DFT results

HfSiC2 (P63mc), -1.6% biaxial strain in the (0001) plane by DFT-HSE06 -> computed smallest direct gap 1.437 eV
InAsO4 (P3121), +1.6% biaxial strain in the (0001) plane by HSE06@PBE -> computed smallest direct gap 4.290 eV
orthorhombic CdZnSnO4 (Imma) by DFT-PBE -> computed smallest direct gap 0.258 eV
rhombohedral Cs2GeCl3I3 (R3m), fixed Cs2SnCl3I3 cell by PBEsol0 -> computed smallest direct gap 1.956 eV
trigonal Cd3SeTe2 (P3m1), under 6 GPa pressure by GW (G₀W₀@PBE) -> computed smallest direct gap 1.130 eV
wurtzite beryllium monoxide by DFT-HSE06 -> computed smallest direct gap 9.347 eV; vs experiment: band gap = 10.6 eV (wurtzite)
cubic caesium lead triiodide by DFT-PBE -> computed smallest direct gap 1.224 eV
monoclinic ordered Zr0.5Ti0.5O2 (Pc), sheared by +1.8% between the [001] and [010] axes by vdW-DF-cx -> computed smallest direct gap 2.972 eV; vs experiment: unstrained Zr0.5Ti0.5O2 (alloy, Pbcn): band gap = 3.65 eV (diffuse reflectance at room temperature)
trigonal ordered Hg0.5Cd0.5S (P3m1), fixed HgZnS2 cell by DFT (LDA) -> computed smallest direct gap 0.201 eV
Y2AlBN4 (Cm) by DFT (LDA) -> computed smallest direct gap 2.139 eV
orthorhombic KScHf2O6 (Amm2) by DFT-PBEsol -> computed smallest direct gap 3.710 eV
ordered AlSe0.5S0.5, isolated sheet by DFT-HSE06 -> computed smallest direct gap 3.513 eV